Simulation summary

1. MnO4Rh2 (No. 227): spin-polarised G0W0@HSE06 (with r2SCAN+U's spin-orbit coupling added) exchange splitting of the conduction band minimum from G0W0 on top of HSE06 including spin-orbit coupling 0.00 eV, HSE06+G0W0 band gap with spin-orbit coupling 3.15 eV, offset of the lowest unoccupied d level above the conduction band edge from HSE06-based G₀W₀ including spin-orbit coupling 0.00 eV
2. forsterite (Mg2SiO4) (Pnma): diffusion Monte Carlo on cohesion (with LDA's fixed nodes, against r2SCAN+rVV10) DMC correction to the cohesive energy -0.14 eV per atom
3. Sc2Th (No. 166), (10-14) facet: r2SCAN specific surface energy 1.14 J/m2
4. beta-potassium silyl (No. 62): r2SCAN (remark: the crystal is unstable) reaction energy for H2 evolution 0.35 eV per molecule
5. CsCu2P (No. 141): HSE06 computed energy gap 1.84 eV
6. Nb3Rh (No. 223): r2SCAN mean atomic volume 17.1 A^3/atom; vs observed: volume = 16.73 Å³/atom (diffraction)
7. η-trimanganese dinitride, (114) facet: r2SCAN specific surface energy 1.66 J/m2
8. BaMn2F6 (P-31m): r2SCAN+U crystallographic density Dx 3.99 g cm⁻³, signed distance to the hull of all other phases (positive above) 26 meV per atom